Computed values

Task: estimate the r2SCAN result for tetragonal Ti2Co (I4/mmm).
Answer: cell volume per atom 14.4 Å³ per atom
Measurements on Ti2Co (Fd-3m) find a volume of 12.70 Å³/atom (diffraction).

Q: What does HSE06 give for NiInNbSe3 (P21/m)?
A: The calculated E_gap is 0.06 eV.

Q: What does r2SCAN give for tetragonal TiMnNi2Ir2Al2 (P-4m2)?
A: The density of electronic states at εF is 0.39 per eV per atom.

Task: estimate the r2SCAN result for orthorhombic BaPd5P3 (Cmcm).
Answer: per-atom electron population of the occupied Ba(5p) states 6.0, centroid of the occupied Ba 5p PDOS (EF = 0) -13.63 eV, per-atom electron population of the occupied Pd(4d) states 9.2, centroid of the occupied Pd 4d PDOS (EF = 0) -3.60 eV, per-atom electron population of the occupied P(3p) states 3.7 and centroid of the occupied P 3p PDOS (EF = 0) -4.34 eV